WSi2 in Cccm by r2SCAN => cell volume per atom 13.4 Å^3/atom; vs experiment: WSi2 (I4/mmm): volume = 13.48 Å³/atom (diffraction)
CoAl(BO3)2 in R32 by r2SCAN => cell volume per atom 7.9 Å^3/atom
Hf2 N1 in P-3m1 by r2SCAN => cell volume per atom 15.5 Å^3/atom
C1 Hf4 N3 in P6_3mc by r2SCAN => cell volume per atom 11.8 Å^3/atom
MnAl2O4 in Pnma by r2SCAN+U => cell volume per atom 10.5 Å^3/atom
Bi1 O6 Sb1 Ti1 in P312 by r2SCAN+rVV10 => cell volume per atom 12.9 Å^3/atom
Al4 B1 C1 P1 in Imma by r2SCAN => cell volume per atom 14.2 Å^3/atom
chalcopyrite BeGeAs2 by r2SCAN => cell volume per atom 19.8 Å^3/atom
Mg3Ta4ReAu4 in P4/mmm by r2SCAN => cell volume per atom 17.5 Å^3/atom
Bi1 Li1 S2 in R-3m by r2SCAN => cell volume per atom 21.5 Å^3/atom
InAsF6 in R-3 by r2SCAN+rVV10 => cell volume per atom 14.4 Å^3/atom
Nb3TeI7 in P63mc by r2SCAN+D4 => cell volume per atom 32.9 Å^3/atom